ordered Sn0.125Si0.875 (space group P-43m), neutral Si-on-Sn antisite defect, calculated in a cell of 32 atoms
functional: HSE06@PBE
theoretical maximum gap around the Fermi energy: 0.897 eV
theoretical HOMO-LUMO energy gap ΔE_HL: 0.897 eV

CaMg3H8 (space group Immm)
functional: hybrid DFT (HSE06)
theoretical maximum gap around the Fermi energy: 3.870 eV
theoretical HOMO-LUMO energy gap ΔE_HL: 3.870 eV

WSSe (space group P3m1)
functional: rSCAN
theoretical maximum gap around the Fermi energy: 0.369 eV
theoretical HOMO-LUMO energy gap ΔE_HL: 0.369 eV
measured: WSSe (P3m1): optical gap 1.84 eV (film, 1 layer, photoluminescence band centre)

Pb5HfTi4O15 (space group Cm)
functional: HSE03
theoretical maximum gap around the Fermi energy: 2.893 eV
theoretical HOMO-LUMO energy gap ΔE_HL: 2.893 eV

SnSi5C6 (space group P3m1)
functional: hybrid DFT (HSE06)
theoretical maximum gap around the Fermi energy: 1.568 eV
theoretical HOMO-LUMO energy gap ΔE_HL: 1.568 eV

AuScO2 (space group R-3m), Pb substituting for Sc, 1 in 7
functional: DFT-PBEsol
theoretical maximum gap around the Fermi energy: 2.244 eV
theoretical HOMO-LUMO energy gap ΔE_HL: 0.000 eV

InAlO3 (space group R3m), N atom occupying an O lattice site (site 1 of 3), 8.33% N-doped
functional: HSE06@PBE
theoretical maximum gap around the Fermi energy: 1.838 eV
theoretical HOMO-LUMO energy gap ΔE_HL: 0.712 eV
M_tot per cell: 1 μ_B
largest local spin magnetic moment μ_spin: 0.205 μ_B

BaS (space group I4/mmm), Sb atom occupying a S lattice site, doped with 25% antimony and biaxially strained by +1% in the (001) plane
functional: DFT-PBEsol
theoretical maximum gap around the Fermi energy: 0.658 eV
theoretical HOMO-LUMO energy gap ΔE_HL: 0.000 eV
measured: undoped BaS (NaCl structure, Fm-3m): band gap 3.81 eV (2 K, indirect, X-Gamma)

hexagonal CdTe, neutral Cd-on-Te antisite defect, calculated in a cell of 36 atoms
functional: DFT-PBEsol
theoretical maximum gap around the Fermi energy: 0.998 eV
theoretical HOMO-LUMO energy gap ΔE_HL: 0.000 eV
measured: CdTe (P63mc): band gap 1.47 eV (film, UV-Vis absorption)

ordered Ga0.8Al0.2As (space group I-4), neutral As-site vacancy (next to 4 Ga), calculated in a cell of 40 atoms
functional: DFT-PBE
theoretical maximum gap around the Fermi energy: 0.606 eV
theoretical HOMO-LUMO energy gap ΔE_HL: 0.000 eV
measured: Ga0.8Al0.2As (alloy, F-43m): band gap 1.76 eV (film, low temperature, -400 mV bias, photocurrent onset)

w-AlN
functional: HSE06@PBE
theoretical maximum gap around the Fermi energy: 5.538 eV
theoretical HOMO-LUMO energy gap ΔE_HL: 5.538 eV
measured: band gap 6.2 eV (2H, 300 K)

ordered Hg0.5Mg0.5Se (space group P63mc), Te atom occupying a Se lattice site (next to 1 Hg and 3 Mg), 1 out of 16
functional: PBEsol+D3
theoretical maximum gap around the Fermi energy: 0.399 eV
theoretical HOMO-LUMO energy gap ΔE_HL: 0.399 eV